tetragonal CsO2 | vdW-DF3-opt2 | unit-cell parameter a: 4.329 Å | c-axis length: 7.215 Å [experimental value: a = 6.293 Å (tetragonal)]
SrO2 in I4/mmm, No. 139 | vdW-DF3-opt2 | unit-cell parameter a: 3.531 Å | c-axis length: 6.666 Å [experimental value: a = 3.56, c = 6.56 Å (C11 type)]
ErAu2 in I4/mmm | revTPSS | unit-cell parameter a: 3.643 Å | c-axis length: 8.916 Å [experimental value: a = 3.665, c = 8.932 Å (CaC2 type)]
A15 V3Ir | vdW-DF3-opt2 | unit-cell parameter a: 4.751 Å [experimental value: a = 4.788 Å (A15)]
zircon (ZrSiO4) | r2SCAN+D4 | unit-cell parameter a: 6.610 Å | c-axis length: 5.981 Å [experimental value: a = 6.612, c = 5.983 Å (diffraction)]
B1 PrAs | vdW-DF3-opt2 | unit-cell parameter a: 6.041 Å [experimental value: a = 6.01 Å (NaCl type, 298 K)]
KF in Fm-3m | r2SCAN+D4 | unit-cell parameter a: 5.306 Å [experimental value: a = 5.35 Å (single crystal)]
α-GeTe | revPBE | unit-cell parameter a: 4.250 Å | c-axis length: 11.202 Å [experimental value: a = 4.164, c = 10.69 Å (rhombohedral, 298 K, hexagonal axes)]
cubic FeS2 | PBE | unit-cell parameter a: 5.403 Å [experimental value: a = 5.42 Å (C2 (pyrite type), diffraction)]
InCl3 in C2/m, No. 12 | BEEF-vdW | unit-cell parameter a: 6.589 Å | unit cell dimension b: 11.395 Å | c-axis length: 6.605 Å | unit-cell angle β: 109.16 ° [experimental value: a = 6.415, b = 11.09, c = 6.292 Å (229.99 K, X-ray diffraction, on the paper's own axes)]
vacancy-ordered double perovskite Cs2SnBr6 | PBEsol | unit-cell parameter a: 10.805 Å [experimental value: a = 10.826 Å (cubic vacancy-ordered perovskite, powder XRD)]
rhombohedral AgTaO3 in R3c, No. 161 | PBE0 | unit-cell parameter a: 5.532 Å | c-axis length: 13.760 Å [experimental value: a = 5.528, c = 13.716 Å (trigonal)]